Crystal, Space group, System, Functional, Remark, Result, experiment
rhombohedral ordered Mg0.5Cd0.5S, #160, -3% biaxial strain in the (10-10) plane, PBEsol, without LO-TO splitting, ω_max(Γ) 353 cm-1, -
trigonal BaMn2SbBi, #156, -, LDA, -, mass per unit volume 7.072 g/cm^3; mean nearest-neighbor separation 2.734 Å; lattice constant a 4.392 Å; length of lattice vector c 8.122 Å; average of the 6 shortest interatomic distances from the Ba site 3.425 Å, -
tetragonal YIn2BN4, #139, -, PET-OMAD-S (machine-learned potential), -, V/N 12.1 A^3/atom, -
tetragonal NiAgCu2, #123, -, MACE-MPA-0 (machine-learned potential), -, VRH shear modulus G 48.00 GPa; Hill Young's modulus E_H 128.1 GPa; C11 169.3 GPa; C12 103.1 GPa; C13 116.9 GPa; C33 149.3 GPa, -
monoclinic FeCo6Ni, #6, -, PBE, -, electronic density of states near the Fermi level (within about 0.2 eV) 1.024 states/eV per atom; spin polarisation near the Fermi level -68.87 %; largest single-site spin moment (m_max) 2.486 μ_B, -
L12 Pt3Ag, Pm-3m, +1.5% biaxial strain in the (110) plane, LDA, -, V/N 15.3 A^3/atom, unstrained Pt3Ag (Pm-3m): volume 14.83 Å³/atom (diffraction)
In2SbBr, P-6m2, at 2 GPa, PBE+D3(BJ), -, mass per unit volume 6.765 g/cm^3; mean nearest-neighbor separation 2.969 Å; shortest Sb nearest-neighbour distance 3.069 Å; longest Sb–X distance (X = first-shell neighbor) 3.069 Å; volume change -35.13 %, -
trigonal CoAl, #156, -, LDA, -, electronic density of states near the Fermi level (within about 0.2 eV) 0.887 states/eV per atom; average v_F 2.435 10⁵ m/s; spin polarisation near the Fermi level -38.06 %; largest single-site spin moment (m_max) 1.137 μ_B, -
SiO2, Pna21, -, HSE06@PBE, -, calculated bandgap 7.51 eV, SiO2 (amorphous): band gap 8.9 eV (approximate)
NbSSe, -, "two-dimensional crystal, +0.75% biaxial strain in its plane", PBE, without LO-TO splitting, ω_max(Γ) 355 cm-1, -
tetragonal RbCa2V3O10, #123, -, PBE+U, -, net magnetic moment μ 0.00 μB/atom, -
tetragonal MgLaLuO4, #107, -, PBE0@PBE, -, calculated lowest direct bandgap 5.615 eV, -
monoclinic ordered Sn0.25Ge0.75Te, #6, -, LAK, -, calculated bandgap 0.17 eV, -
trigonal MgZn2O3, #156, -, revTPSS, -, electron band mass 0.19 m_0, -
rhombohedral HfMoCSi, #160, on the lattice of NbMoCSi, LDA, -, electronic density of states near the Fermi level (within about 0.2 eV) 0.550 states/eV per atom; average v_F 3.658 10⁵ m/s, -
trigonal ordered Si0.25Ge0.75, #156, "+3% biaxial strain in the (0001) plane, other dimensions held", GFN1-xTB (tight binding), -, strain-induced change in total energy 20.98 meV atom⁻¹; mean biaxial stress (tension positive) 4.273 GPa, -
tetragonal ordered Hf0.5Zr0.5Se2, #119, -3% uniaxial strain along [001], PBE, -, frequency of the lowest Γ-point optical mode (negative values denote imaginary frequencies) -38.94 cm-1, -
tetragonal Sc2O2Se, #139, -, MACE-MPA-0 (machine-learned potential), -, VRH shear modulus G 30.00 GPa; Hill Young's modulus E_H 80.53 GPa; C11 213.2 GPa; C12 46.99 GPa; C13 29.46 GPa; C33 144.8 GPa, -
monoclinic AlB5P6, #8, -, GFN1-xTB (tight binding), -, hole conductivity effective mass (directional harmonic mean) 0.343 m_0, -
CsAuSe, Cmcm, +3.6% uniaxial strain along [100], PBE, -, V/N 40.7 A^3/atom, unstrained CsAuSe (Cmcm): volume 35.34 Å³/atom (diffraction)
hexagonal CdS, -, -, PBE+D3, -, calculated lowest direct bandgap 1.350 eV, band gap 2.45 eV (298 K)
orthorhombic Ca2OI2, #65, -, PBEsol, -, hole conductivity effective mass (directional harmonic mean) 0.474 m_0, -
ordered WTe1.5S0.5, -, "two-dimensional crystal, -1.5% biaxial strain in its plane", PBEsol, -, strain-induced change in total energy 6.471 meV atom⁻¹; average in-plane stress (tensile positive) -2.021 N/m, -
Cd5Al3, F222, -, LDA, -, V/N 18.8 A^3/atom, -